DFT results

formula	space group	case	lab value	theory	remark	result
AgAl3 (111)	Pm-3m, no. 221	4.7 Å thick film	-	PBE	-	specific surface energy 0.68 J/m2
In4N3Cl3	Cm	(010) surface, 7.6 Å film	-	PET-OMat-S (machine-learned potential)	-	specific surface energy 0.22 J/m2
orthorhombic tridymite (silica)	C222_1, no. 20	(110) face, 13.2 Å thick film	SiO2 (phase not stated): electron affinity = 0.9 eV	r2SCAN	-	EA 4.67 eV
MoW2S6O3	Cmmm, no. 65	-	-	PET-MAD-S 1.6 (machine-learned potential)	-	arithmetic mean of the Voigt and Reuss shear moduli 63.25 GPa; Hill Young's modulus E_H 157.8 GPa; highest zone-center phonon frequency of the computed cell 565.6 cm^-1
SnGe2 (11-20)	P3m1, no. 156	8.5 Å thick hydrogen-passivated film	-	MACE-MPA-0 (machine-learned potential)	-	surface formation energy with respect to the bulk and H2 molecules 0.328 J/m2
1T-lithium titanium disulfide (10-10)	-	11.7 Å thick film	-	PBEsol	-	specific surface energy 0.68 J/m2
Sn2AuPt (11-20)	P-3m1, no. 164	8.6 Å thick film	-	r2SCAN	-	specific surface energy 0.92 J/m2
BN (boron nitride)	I-4m2, no. 119	biaxially strained by -2% in the (001) plane	unstrained BN (hexagonal layered, P63/mmc): band gap = 6.08 eV (two-photon excitation spectroscopy)	HSE06	-	calculated widest gap in the density of states around E_F 5.562 eV; calculated gap between the highest occupied and lowest unoccupied levels 5.562 eV
Ga2In2SSe3	P3m1, no. 156	-	-	PET-OMat-S+D3(BJ) (machine-learned potential)	-	C44 9.94 GPa
ordered W0.5Mo0.5Se2	Pmmn, no. 59	isolated sheet, 2L	bulk W0.5Mo0.5Se2 (alloy, P63/mmc): smallest direct gap = 1.6 eV (80 K, reflectance)	PBE+D3(BJ)	-	calculated lowest direct band-gap energy E_dir 1.319 eV
GaW4S8	F-43m, no. 216	-	-	PBEsol	doubtful: it includes the strain energy of another functional's geometry	formation enthalpy -0.81 eV atom⁻¹
GeIn3SbSe7	P3m1	neutral Ge-on-In antisite (site 2 of 3), 36-atom cell	-	HSE06	-	maximum spin magnetic moment on a single atom 0.146 μ_B
Al2GaP2As (11-20)	P3m1, no. 156	5.9 Å thick film	-	HSE06@PBE	-	E_vac − E_VBM 5.90 eV
BiNb6Sb	Pm-3, no. 200	neutral Nb on the Sb site (Nb(Sb)), calculated in a cell of 32 atoms	-	PBE	-	electronic DOS in a window of about ±0.4 eV centered on the Fermi energy 0.719 states/eV per atom
ordered BaI0.25Cl1.75	Pm, no. 6	neutral H interstitial defect (H(i)), calculated in a cell of 24 atoms	-	r2SCAN+D4	doubtful: differences from other cells or methods may come from unequal k-meshes, smearings or other settings	maximum spin magnetic moment on a single atom 0.642 μ_B
GeBiSbTe4	C2/m, no. 12	-	-	rev-vdW-DF2	-	cell volume per atom 31.8 Å^3/atom
GaIn2N3 (100)	Cmc2_1, no. 36	10.4 Å thick film	-	HSE06@PBE	-	EA 4.61 eV
HfZrN2	C2/m	-	-	r2SCAN	-	formation enthalpy -1.92 eV atom⁻¹
SnSb2Te4	R-3m	sheet, 1 layer	-	rev-vdW-DF2	-	average nearest-neighbor distance ⟨d_NN⟩ 3.070 Å; thickness excluding van der Waals radii 11.15 Å; unit-cell parameter a 4.338 Å
ordered Hf0.5Ti0.5O2 (100)	Pmn2_1, no. 31	7.8 Å thick film	-	SevenNet-l3i5 (machine-learned potential)	-	specific surface energy 0.47 J/m2
AlSc2YN4	R3m, no. 160	Ti on the Y site (Ti(Y)), site fraction 1/4	-	PBEsol	-	unit-cell parameter a 3.146 Å; c-axis lattice parameter 30.61 Å; average distance from the dopant site to its 6 nearest neighbors 2.180 Å; ΔV_atom/V_atom -2.679 %
LaYO3 (lanthanum yttrium oxide)	P-3m1, no. 164	-	-	HSE06@PBE	-	calculated widest gap in the density of states around E_F 5.718 eV; calculated gap between the highest occupied and lowest unoccupied levels 5.718 eV
KYOS	Pmm2	neutral K vacancy, 32-atom cell	-	PBEsol	-	mean radial shift ⟨Δr⟩ of the defect's first neighbours (negative if inward) 0.001 Å; maximum displacement of a host atom from its unrelaxed position 0.561 Å
Sn7Ir5	I4mm, no. 107	Sb on the Sn site (Sb(Sn)) (site 2 of 3), dopant: Sb, 14.3%	-	PBEsol	-	electronic DOS in a window of about ±0.4 eV centered on the Fermi energy 0.297 states/eV per atom